DFT results

FeRh4 (space group I4/mmm)
functional: PBEsol
remark: not the ground state
density of states within about 0.4 eV of the Fermi level: 1.327 states/eV per atom
spin polarisation near the Fermi level: 3.46 %
largest spin moment on one atom: 2.452 μB

Heusler HfNi2Sn (110), 4.4 Å thick film
functional: SevenNet-0 (machine-learned potential)
surface energy: 1.06 J/m²

wurtzite-derived Mg2PN3, Co substitutional on P, on 1 of 6 sublattice sites
functional: rev-vdW-DF2+U
calculated widest gap near the Fermi level: 2.127 eV
calculated gap between filled and empty levels: 1.029 eV
experiment: undoped Mg2PN3 (Cmc21): optical gap = 5.0 eV (at an unstated temperature, by diffuse reflectance spectroscopy)

Ru2NiCu5 (space group P3m1)
functional: HISS
calculated band gap: 0.00 eV

rutile magnesium difluoride (110) (space group P4_2/mnm), 13.1 Å thick film
functional: r2SCAN
ionization energy: 9.37 eV

InGa3As2Sb2 (space group C2), Cd substitutional on Ga (site 2 of 2), on 1 of 12 sublattice sites
functional: MACE-MPA-0 (machine-learned potential)
substitution energy: 0.29 eV

ScNi5 (space group P6/mmm), Mn substitutional on Ni (6-fold site), dopant: Mn, 3.33%
functional: PBEsol
density of states within about 0.4 eV of the Fermi level: 1.139 states/eV per atom
spin polarisation near the Fermi level: -16.76 %
net spin moment of the cell: 9.98 μB
largest spin moment on one atom: 3.020 μB

MgO (magnesium monoxide) (space group P6_3mc), (10-10) facet, 11.3 Å thick film
functional: r2SCAN
ionization energy: 5.20 eV
experiment: MgO (Fm-3m): ionisation energy = 6.7 eV (MIES)

InAsS3 (space group Pnma), Si substituting for As, 1 in 8
functional: r²SCAN+D4
remark: doubtful
substitution energy: 0.03 eV

YScN2 (10-10) (space group R-3m), 3.8 Å thick film
functional: PBEsol
surface energy: 1.96 J/m²

Ta4V5WC5 (space group P3m1)
functional: r2SCAN
formation energy: -0.56 eV per atom

Ca2AgIn5 (space group I4/mmm)
functional: r2SCAN
lattice constant a: 6.509 Å
lattice constant c: 9.326 Å

Cu2GeS3 (copper germanium sulphide) (space group Imm2), (100) facet, 7.5 Å thick film
functional: HSE06
electron affinity: 4.85 eV

MgHfRhGa (space group F-43m), In substitutional on Ga, on 1 of 8 sublattice sites
functional: r2SCAN
lattice constant a: 6.467 Å
mean distance from the doped site to its 8 nearest neighbours: 2.861 Å
change in volume per atom: 1.245 %

Ti5Co6Zn (space group Immm), (001) surface, 12.4 Å film
functional: r2SCAN
remark: doubtful
density of states within about 0.2 eV of the Fermi level: 0.599 states/eV per atom
spin polarisation near the Fermi level: 16.95 %
largest spin moment on one atom: 1.212 μB

Ca2SF2, (11-20) thin film, slab thickness of about 10 Å, indexed in the ordered cell, Ca atoms nearest the surface replaced with Zn
functional: r2SCAN
ionization energy: 6.70 eV